Calculated properties

Within r²SCAN, V3B4C (P63/mmc) is found to have an enthalpy of formation of -0.69 eV atom⁻¹.
Within diffusion Monte Carlo on cohesion (with LDA's fixed nodes), C5H11N (P21/c) is found to have a DMC cohesive energy of 4.22 eV atom⁻¹.
Within PBE, CrAgS2 (R-3m) is found to have a V/N of 19.5 A^3/atom. In the lab, CrAgS2 (R3m) shows a volume of 17.93 Å³/atom (4 K, diffraction).
Within r2SCAN+rVV10, PtSbTe (P213) is found to have a V/N of 23.7 A^3/atom.
Bi2AlTe2Br5 (P-1) was studied in r2SCAN+D4, where its V/N equals 33.4 A^3/atom.
B20 CrGe (P213) (treated as non-magnetic) was studied in r²SCAN, where its V/N equals 13.1 A^3/atom.
CdZnTe2 (P-4m2) was studied in HSE06, where its computed direct band gap equals 1.75 eV.
BeCo5Mg2B2 (P4/mbm) was studied in r²SCAN, where its enthalpy of formation equals -0.12 eV atom⁻¹.
Ga2Co2Mn4B (I4/mmm) was studied in r²SCAN, where its magnetic moment per atom equals 1.63 μ_B/atom.
zinc-blende InSb (F-43m) was studied in HSE06, where its computed electronic band gap equals 0.37 eV. Experiment gives InSb (F-43m) a band gap of 0.18 eV (sphalerite, at Γ).
Within r²SCAN, NiPt5Ga2 (I4/mmm) is found to have a crystallographic density Dx of 16.89 g/cm^3, a signed distance to the hull of all other phases (positive above) of 17 meV per atom, an E_coh per atom of 5.29 eV atom⁻¹ and a Fermi-level density of states of 0.48 per eV per atom.
Within PBE, LiLaAl2B6 (I4/mmm) is found to have a shear modulus of elasticity of 68 GPa and a Young's modulus of elasticity of 171 GPa.